First-principles data

PET-OMat-S (machine-learned potential) run on dicobalt boride (space group I4/mcm, No. 140) finished: mean atomic volume = 8.7 Å^3/atom; vs expt.: volume 8.85 Å³/atom (diffraction)
LAK run on BaHfSe3 (space group P63/mmc, No. 194) (remark: doubtful: it includes the strain energy of another functional's geometry) finished: formation energy = -1.79 eV/atom
MACE-MPA-0 (machine-learned potential) run on CuAg2Se (space group C2/m, No. 12) (remark: without LO-TO splitting) finished: ω_max(Γ) = 174 cm^-1
HSE06 hybrid DFT run on Sr2Cu2BiSb (space group P-4m2, No. 115) finished: mean atomic volume = 26.9 Å^3/atom
SevenNet-l3i5 (machine-learned potential) run on Co2MnGa (space group P4/mmm, No. 123), started as P4/mmm (form 2) (remark: doubtful: it relaxed to a cell whose proportions differ from the given one's by over 8%) finished: Hill shear modulus = 49.66 GPa, modulus of elasticity (Hill average) = 130.3 GPa, C11 = 186.9 GPa, C12 = 49.10 GPa, C13 = 109.0 GPa, C33 = 128.3 GPa
SCAN+rVV10 run on La2Ni4ZnGa3 (space group P-4m2, No. 115), +2.4% uniaxial strain along [110], other dimensions held finished: density of states within about 0.2 eV of the Fermi energy = 0.786 states/eV per atom
PET-OMat-S (machine-learned potential) run on Ni9ZnSi2 (space group P4/mmm) finished: bulk modulus B0 = 203 GPa
CHGNet 0.3.0 (machine-learned potential) run on NaCl-type magnesium telluride, +1% uniaxial strain along [001] finished: mean atomic volume = 26.9 Å^3/atom; vs expt.: unstrained MgTe (P63mc): volume 33.00 Å³/atom (diffraction)
MACE-MPA-0 (machine-learned potential) run on BaSbO3 (space group C2/m, No. 12) finished: formation energy = -2.17 eV/atom
r2SCAN meta-GGA run on hcp elemental iron (space group P63/mmc, No. 194) finished: mean atomic volume = 9.9 Å^3/atom; vs expt.: Fe (Im-3m): volume 11.78 Å³/atom (298 K, diffraction)
DFT (PBEsol) run on Ruddlesden-Popper distrontium stannate (space group I4/mmm, No. 139), at 1.5 GPa finished: average electron effective mass = 0.35 m₀
mBEEF run on VCu3 (space group P63/mmc, No. 194) (remark: doubtful: it includes the strain energy of another functional's geometry) finished: formation energy = 0.06 eV/atom